- Sc3PtAl3Ge2 (P-62m): DFT-r2SCAN cell volume per atom 17 Å3/atom
- Th2Se3 (Pnma): DFT-r2SCAN cell volume per atom 26 Å3/atom
- FePO4·H2O (C2/c): r2SCAN+U cell volume per atom 10 Å3/atom
- wurtz-stannite Li2CdGeS4: DFT-HSE06 cell volume per atom 21 Å3/atom [experiment: volume 21.10 Å³/atom (296 K, diffraction)]